Calculated properties

[PBE+D3(BJ)] tetragonal BiOI (space group P4/nmm) (remark: without LO-TO splitting): top zone-centre optical mode = 428 cm⁻¹
[PET-OMat-S+D3(BJ) (machine-learned potential)] cubic InN (remark: without LO-TO splitting): top zone-centre optical mode = 448 cm⁻¹; vs measured: InN (F-43m): highest zone-centre phonon 457 cm⁻¹ (film, Raman scattering)
[PBEsol] PbSi4C5 (space group I-4) (remark: without LO-TO splitting): top zone-centre optical mode = 808 cm⁻¹
[PET-OMat-S (machine-learned potential)] NiAs-type FeS, fixed FeSe cell (remark: without LO-TO splitting): top zone-centre optical mode = 225 cm⁻¹
[PBE] HfO₂ (space group P4₂/nmc), biaxially strained by -1% in the (110) plane (remark: without LO-TO splitting): top zone-centre optical mode = 667 cm⁻¹; vs measured: unstrained HfO2 (monoclinic, P21/c): highest zone-centre phonon 774 cm⁻¹ (highest Raman-active mode, Raman spectroscopy)
[revPBE+D3(BJ)] hexagonal ZnTe (space group P6₃mc) (remark: without LO-TO splitting): top zone-centre optical mode = 202 cm⁻¹; vs measured: ZnTe (F-43m): highest zone-centre phonon 176.8 cm⁻¹ (inelastic neutron scattering at room temperature)
[PET-MAD-S 1.6 (machine-learned potential)] CsPbBr₂Cl (space group P4/mmm) (remark: without LO-TO splitting): top zone-centre optical mode = 129 cm⁻¹
[PET-OMAD-S (machine-learned potential)] PbCdSeTe (space group P3m1) (remark: without LO-TO splitting): top zone-centre optical mode = 169 cm⁻¹
[GFN1-xTB (tight binding)] Al₃P₂As (space group P3m1), ε_biax = +2.25% in the (10-10) plane, all other strains zero (remark: without LO-TO splitting): top zone-centre optical mode = 381 cm⁻¹
[PBEsol] sinoite (Si₂N₂O), P = 16 GPa (remark: without LO-TO splitting): top zone-centre optical mode = 1056 cm⁻¹
[r²SCAN+rVV10] InGaN₂ (space group P3m1) (remark: without LO-TO splitting): top zone-centre optical mode = 669 cm⁻¹
[PBE+D3] tetragonal AgI (space group P4/nmm), +3% biaxial strain in the (001) plane (remark: without LO-TO splitting): top zone-centre optical mode = 113 cm⁻¹; vs measured: AgI (P63mc): highest zone-centre phonon 112 cm⁻¹ (nanostructure, Raman scattering)
[PET-OMat-S (machine-learned potential)] LaMnCoGe₂ (space group I-4m2) (remark: not the ground state; without LO-TO splitting): top zone-centre optical mode = 270 cm⁻¹
[MACE-MPA-0 (machine-learned potential)] Cu₆PbSb (space group P4/mmm) (remark: without LO-TO splitting): top zone-centre optical mode = 159 cm⁻¹
[PET-OMat-S (machine-learned potential)] MgAg₂Cd (space group Fm-3m) (remark: without LO-TO splitting): top zone-centre optical mode = 194 cm⁻¹
[PBEsol] LiBaP (space group P-62m), +2.4% biaxial strain in the (0001) plane (remark: without LO-TO splitting): top zone-centre optical mode = 283 cm⁻¹
[r2SCAN] SiO₂ (space group P6₅22) (remark: without LO-TO splitting): top zone-centre optical mode = 1263 cm⁻¹; vs measured: SiO2 (rutile (stishovite), P42/mnm): highest zone-centre phonon 967 cm⁻¹ (Raman scattering)
[PBEsol] stannite-type Cu₂CdSiTe₄, P = 8 GPa (remark: without LO-TO splitting): top zone-centre optical mode = 405 cm⁻¹
[EAM (force field)] Fe₆PtAu (space group P4/mmm) (remark: without LO-TO splitting): top zone-centre optical mode = 243 cm⁻¹
[r2SCAN] VMoN₂ (space group P-3m1) (remark: without LO-TO splitting): top zone-centre optical mode = 624 cm⁻¹
[vdW-DF-C09] beta-GaS, biaxially strained by +3% in the (0001) plane (remark: without LO-TO splitting): top zone-centre optical mode = 344 cm⁻¹; vs measured: unstrained GaS (β, P63/mmc): highest zone-centre phonon 360.6 cm⁻¹ (single crystal, 298 K, A1g, highest Raman-active mode, Raman scattering)
[PBEsol] AgCu₂Al (space group F-43m) (remark: without LO-TO splitting): top zone-centre optical mode = 263 cm⁻¹
[PET-MAD-S 1.6 (machine-learned potential)] InGaAsSb (space group Pmm2), biaxially strained by +2.4% in the (001) plane (remark: without LO-TO splitting): top zone-centre optical mode = 217 cm⁻¹
[CHGNet 0.3.0 (machine-learned potential)] La₃FeAl₂O₉ (space group P4/mmm) (remark: without LO-TO splitting): top zone-centre optical mode = 666 cm⁻¹
[PET-OMAD-S+D3(BJ) (machine-learned potential)] SiSe₂ (space group P6₂22) (remark: without LO-TO splitting): top zone-centre optical mode = 495 cm⁻¹; vs measured: SiSe2 (bulk chain structure of edge-sharing tetrahedra, Ibam): highest zone-centre phonon 515 cm⁻¹ (Raman)
[r2SCAN] WC-type TaN, uniaxial [0001] strain of +3.6% (remark: without LO-TO splitting): top zone-centre optical mode = 497 cm⁻¹
[rev-vdW-DF2] rhombohedral graphite (C), biaxially strained by -0.75% in the (0001) plane (remark: without LO-TO splitting): top zone-centre optical mode = 1598 cm⁻¹; vs measured: unstrained C (diamond, Fd-3m): highest zone-centre phonon 1331 cm⁻¹ (Raman)
[PBEsol] wurtzite BeTe, uniaxial [11-20] strain of +0.75% (remark: without LO-TO splitting): top zone-centre optical mode = 508 cm⁻¹; vs measured: BeTe (F-43m): highest zone-centre phonon 461 cm⁻¹ (film, Raman scattering)
[PET-OMAD-S (machine-learned potential)] HfTiSi₄ (space group Amm2) (remark: without LO-TO splitting): top zone-centre optical mode = 446 cm⁻¹
[PET-OMAD-S (machine-learned potential)] GaAlAsSb (space group P3m1), uniaxial [0001] strain of +0.8% (remark: without LO-TO splitting): top zone-centre optical mode = 318 cm⁻¹
[PET-OMat-S (machine-learned potential)] MgSb2TiS6 (space group R3) (remark: without LO-TO splitting): top zone-centre optical mode = 334 cm⁻¹
[MACE-MPA-0 (machine-learned potential)] WMoN2 (space group P-3m1) (remark: without LO-TO splitting): top zone-centre optical mode = 633 cm⁻¹